With MACE-MPA-0 (machine-learned potential), we obtain for InGaAl2N4 (indium gallium aluminum nitride) (Cm, no. 8) an average volume per atom of 12.2 Å^3/atom. When AlAs (F-43m) is measured, the volume is 22.67 Å³/atom (diffraction). With DFT-PBEsol, we obtain for NaCl-type AlAs an average volume per atom of 18.1 Å^3/atom. Calculations on TaMoS4 (Cm) (-1.5% biaxial strain in the (100) plane) with PBE+D3(BJ) yield an average volume per atom of 17.3 Å^3/atom. With DFT (LDA), we obtain for TiMo intermetallic (Cmmm, no. 65) an average volume per atom of 15.1 Å^3/atom. Calculations on InGaPAs (R3m, no. 160) (-1% (0001) biaxial strain) with DFT-PBEsol yield an average volume per atom of 23.7 Å^3/atom. Calculations on InGaAlSb3 (indium gallium aluminum antimonide) (Imm2, no. 44) (ε_[001] = -0.5%, uniaxial) with PET-MAD-S 1.6 (machine-learned potential) yield an average volume per atom of 31.0 Å^3/atom. With DFT-PBEsol, we obtain for CrVBi2 (P-3m1) (-0.8% biaxial strain in the (0001) plane) an average volume per atom of 21.6 Å^3/atom. In the lab, unstrained CaZrO3 (Pm-3m) shows a volume of 12.99 Å³/atom (diffraction). With SevenNet-l3i5+D3(BJ) (machine-learned potential), we obtain for CaZrO3 (calcium zirconium oxide) (P3m1, no. 156) (+2% (0001) biaxial strain) an average volume per atom of 12.9 Å^3/atom. Calculations on delafossite AgTaN2 (R-3m) (+2% biaxial strain in the (0001) plane) with DFT-PBE yield an average volume per atom of 14.1 Å^3/atom. Calculations on zinc-blende SiGe (F-43m) with DFT-PBEsol yield an average volume per atom of 21.3 Å^3/atom. With PBE+D3, we obtain for InGaSe2 (indium gallium selenide) (P6_3mc, no. 186) an average volume per atom of 27.6 Å^3/atom. With DFT-PBE, we obtain for GaAl2BAs4 (Cm, no. 8) (at 1 gigapascals) an average volume per atom of 21.3 Å^3/atom. Calculations on GeHf3O8 (R3m) with MACE-MPA-0 (machine-learned potential) yield an average volume per atom of 28.1 Å^3/atom. Calculations on LuInGa2O6 (lutetium indium gallium oxide) (P-3m1, no. 164) (-2% (0001) biaxial strain) with PBE+D3 yield an average volume per atom of 11.9 Å^3/atom. With DFT (r2SCAN), we obtain for Sn3Ge4Se7 (C2/m) an average volume per atom of 24.4 Å^3/atom. In experiments on unstrained K2Au4CdS4 (Ibam), the volume is 24.60 Å³/atom (diffraction). Calculations on K2Au4CdS4 (potassium gold cadmium sulfide) (Ibam, no. 72) (+1% (010) biaxial strain) with PET-MAD-S 1.6 (machine-learned potential) yield an average volume per atom of 25.2 Å^3/atom. Measurements on unstrained Cu2NiSn (Fm-3m) find a volume of 13.26 Å³/atom (diffraction). Calculations on Cu2NiSn intermetallic (Pm, no. 6) (ε_[100] = -1%, uniaxial) with DFT-PBE yield an average volume per atom of 14.2 Å^3/atom. Calculations on LuCr4Si2 (lutetium chromium silicide) (Pnnm, no. 58) with DFT-PBE yield an average volume per atom of 14.1 Å^3/atom. With DFT-PBEsol, we obtain for SiGeN2O (P2_1, no. 4) an average volume per atom of 13.0 Å^3/atom. Calculations on Ni2CuIn intermetallic (F-43m, no. 216) with DFT (LDA) yield an average volume per atom of 12.4 Å^3/atom. Calculations on CsCl-type TiZn (+0.8% (001) biaxial strain) with DFT-PBEsol yield an average volume per atom of 15.0 Å^3/atom. With DFT (r2SCAN), we obtain for InGa2BSb4 (P3m1) an average volume per atom of 27.6 Å^3/atom. Calculations on BiSbSe3 (Immm, no. 71) with DFT (r2SCAN) yield an average volume per atom of 27.6 Å^3/atom. Calculations on Pb2ZnF6 (lead zinc fluoride) (I4/mmm, no. 139) with r2SCAN+rVV10 yield an average volume per atom of 13.5 Å^3/atom. Experimentally, unstrained Cu2SnS3 (Cc) has a volume of 20.06 Å³/atom (293 K, diffraction). Calculations on mohite (Cu2SnS3) (+1.6% (100) biaxial strain) with MACE-MPA-0 (machine-learned potential) yield an average volume per atom of 20.8 Å^3/atom. With PET-OMat-S+D3(BJ) (machine-learned potential), we obtain for In3GaSe4 (indium gallium selenide) (P3m1, no. 156) (ε_[1-100] = -1.2%, uniaxial) an average volume per atom of 28.0 Å^3/atom. Calculations on monoclinic CoGe (C2/m) with DFT-PBE yield an average volume per atom of 13.6 Å^3/atom. When ZrN (Fm-3m) is measured, the volume is 11.99 Å³/atom (diffraction). With DFT (r2SCAN), we obtain for ZrN (zirconium nitride) (P6_3/mmc, no. 194) an average volume per atom of 12.6 Å^3/atom. As measured, AlN (P63mc) has a volume of 10.43 Å³/atom (diffraction). With DFT (r2SCAN), we obtain for AlN (aluminum nitride) an average volume per atom of 10.4 Å^3/atom. With PET-MAD-S 1.6 (machine-learned potential), we obtain for Li6CSe (P-6m2, no. 187) an average volume per atom of 13.3 Å^3/atom. Calculations on NbPt2Te6 (C2/m) with DFT-PBEsol yield an average volume per atom of 25.5 Å^3/atom. Calculations on La2SnN2S2 (P-6m2, no. 187) (at 1 gigapascals) with PET-OMAD-S (machine-learned potential) yield an average volume per atom of 19.9 Å^3/atom.